Computed values

We ran PET-OMat-S (machine-learned potential) on NiPd5In4 (#12) and found that its cell volume per atom is 19.2 Å3/atom.
When Zr2Ti3Si4 (#14) is calculated with GGA-PBEsol, the cell volume per atom is 15.9 Å3/atom.
When FeTe (#194) is calculated with GGA-PBEsol, the cell volume per atom is 17.3 Å3/atom. As measured, it has a volume of 17.67 Å³/atom (diffraction).
When YGa2AlN4 (#12) is calculated with PET-OMat-S (machine-learned potential), the cell volume per atom is 11.1 Å3/atom.
When Rh7Sn3 (#12) (pressurized to 9 GPa) is calculated with r²SCAN, the cell volume per atom is 14.9 Å3/atom.
We ran GFN1-xTB (tight binding) on ordered ZrS1.5Se0.5 (#42) (pressurized to 4 GPa) and found that its cell volume per atom is 18.5 Å3/atom.
When NiAg3 (#194) is calculated with SevenNet-l3i5 (machine-learned potential), the cell volume per atom is 16.3 Å3/atom.
We ran r²SCAN on Ca4NiO6 (#167) and found that its cell volume per atom is 12.1 Å3/atom.